{"compound": "Lu2Sc6MgIr9", "space_group": "R-3", "method": "r2SCAN", "volumetric mass density [g/cm³]": 13.04, "energy above the convex hull of competing phases [meV per atom]": 12, "crystal binding energy relative to isolated atoms [eV/atom]": 6.50, "DOS at EF [per eV per atom]": 0.18}
{"compound": "ReWV2", "space_group": "#225", "method": "r2SCAN", "ΔEf [eV/atom]": -0.29}
{"compound": "LaNb3O8", "space_group": "Amm2", "method": "r2SCAN", "rigidity modulus [GPa]": 75, "Young's modulus [GPa]": 199}
{"compound": "Al2GeTe", "space_group": "I-42d", "method": "r²SCAN+rVV10", "direction-averaged CLTE at room temperature (full QHA with r2SCAN) [10⁻⁶/K]": 6.1, "degree of cancellation of the positive thermal expansivity contribution by negative-γ phonon modes at room temperature (r2SCAN meta-GGA) [%]": 17, "minimum principal CTE α_min at room temperature (r2SCAN) [10⁻⁶/K]": 4.9, "maximum coefficient of linear thermal expansion in any direction at room temperature (r2SCAN) [10⁻⁶/K]": 6.5}
{"compound": "KInSe2", "space_group": "Pbca", "method": "r2SCAN", "K0 [GPa]": 21}
{"compound": "BiRbCs2Te3", "space_group": "#62", "system": "(0 0 1) face", "method": "r²SCAN+rVV10", "remark": "perhaps lowered by a distortion", "surface energy [J m⁻²]": 0.22}
{"compound": "calcium gallate", "space_group": "#91", "system": "temperature: 300", "method": "Boltzmann equation in PET-MAD, on a structure that the potential relaxed and DFT didn't", "off-diagonal fraction κOD/κL at room temperature (phonon Boltzmann transport, MLFF) [%]": 7.00, "four-phonon scattering fraction for heat-carrying phonons at room temperature (BTE, MLIP) [%]": 3.0, "phonon MFP at 50% of cumulative κL at room temperature from the Boltzmann transport equation with an MLIP [nm]": 61.3, "MLIP lattice thermal conductivity in the a direction at room temperature from the phonon BTE [W/(m·K)]": 8.82, "κph,b (300 K, MLIP + BTE) [W/(m·K)]": 8.82, "lattice thermal conductivity along [001] at room temperature obtained by solving the BTE with MLIP force constants [W/(m·K)]": 11.19}
{"compound": "TiHf5Ba6O18", "space_group": "#65", "method": "r2SCAN", "volume [Å³ per atom]": 14.3}
{"compound": "ZrCs2Te3", "space_group": "#63", "system": "(1 0 0) face", "method": "r2SCAN", "surface energy [J m⁻²]": 0.16}
{"compound": "Ta4C3Se2", "space_group": "P-3m1", "method": "r²SCAN+D4", "calculated VBM–CBM gap [eV]": 0.00}
{"compound": "Os3Ge4As3", "space_group": "Im-3m", "method": "r²SCAN+rVV10", "volumetric mass density [g/cm³]": 11.00, "energy above the convex hull of competing phases [meV per atom]": 60, "crystal binding energy relative to isolated atoms [eV/atom]": 5.23}
{"compound": "SnPbS2", "space_group": "#14", "system": "temperature: 300", "method": "Boltzmann equation in r²SCAN+rVV10", "isotropic average of the lattice thermal conductivity tensor at room temperature (Boltzmann transport, r2SCAN meta-GGA) [W/(m·K)]": 1.32, "r2SCAN BTE phonon thermal conductivity κph in the direction of poorest heat conduction at room temperature [W/(m·K)]": 0.89, "lattice thermal conductivity anisotropy ratio κ_max/κ_min at room temperature (BTE, r2SCAN)": 1.81, "average relative linewidth ⟨Γ/ω⟩ at room temperature from the r2SCAN phonon Boltzmann equation [%]": 3.18, "wave-like tunneling fraction of the lattice thermal conductivity at room temperature from the Boltzmann transport equation with r2SCAN [%]": 13.73, "observed": "SnPbS2 (alloy, Pnma): thermal conductivity = 0.4 W/(m K) (95% dense, 295 K, laser flash)"}
{"compound": "CdAg2GeTe4", "space_group": "#82", "method": "r²SCAN+rVV10", "volume [Å³ per atom]": 31.7}
{"compound": "Zr5BrCl3", "space_group": "#156", "method": "r2SCAN", "calculated VBM–CBM gap [eV]": 0.00}
{"compound": "Sr3AgHBrF3", "space_group": "Pmmn", "method": "r2SCAN", "volume [Å³ per atom]": 20.1}
{"compound": "Tb2O7Se2", "space_group": "#138", "method": "HSE06", "remark": "4f levels left out", "calculated smallest direct gap [eV]": 4.62}
{"compound": "ZnK2GeSe4", "space_group": "#121", "method": "r2SCAN", "calculated VBM–CBM gap [eV]": 2.03}
{"compound": "Sn5P12S5", "space_group": "#6", "method": "r²SCAN+rVV10, an upper bound", "stabilisation energy of the polar phase relative to the non-polar reference [meV per atom]": 3.1}
{"compound": "LaOBr", "space_group": "P4/nmm", "method": "r2SCAN", "ΔEf [eV/atom]": -3.29}
{"compound": "Heusler SnZrRu2", "method": "r2SCAN", "energy above the convex hull of competing phases [meV per atom]": -194, "DOS at EF [per eV per atom]": 0.02}
{"compound": "Al2ZnGeN4", "space_group": "#121", "system": "temperature: 300", "method": "Boltzmann equation in r²SCAN", "isotropic average of the lattice thermal conductivity tensor at room temperature (Boltzmann transport, r2SCAN meta-GGA) [W/(m·K)]": 79.05, "κ_lat along the lowest-conductivity axis (T = 300 K, r²SCAN) [W/(m·K)]": 73.56, "maximum-to-minimum directional phonon thermal conductivity ratio at room temperature from the r²SCAN functional": 1.1, "mean phonon Γ/ω (r2SCAN, 300 K) [%]": 0.4, "wave-like tunneling fraction of the lattice thermal conductivity at room temperature from the Boltzmann transport equation with r2SCAN [%]": 0.23}
{"compound": "trifluorosulfonium tetrafluoroborate", "space_group": "#186", "method": "the Bethe-Salpeter equation for an X-ray absorption spectrum (on r²SCAN's bands)", "BSE absorption cross-section at the first S K-edge peak [Mb]": 1.49}
{"compound": "lead(IV) sulfide", "space_group": "#205", "method": "r²SCAN+rVV10", "magnetic moment [Bohr magnetons per atom]": 0.00}
{"compound": "Zr2Sc4Si3B3Se3", "space_group": "#189", "system": "spin-orbit: if heavy", "method": "phonons alone in r²SCAN, at 300 K", "intrinsic (phonon-limited) resistivity ρe-ph at room temperature (r²SCAN plus SOC correction, if any) [micro-ohm cm]": 19.65, "electron mean free path λ at room temperature (r2SCAN, with any SOC correction) [nm]": 20.1}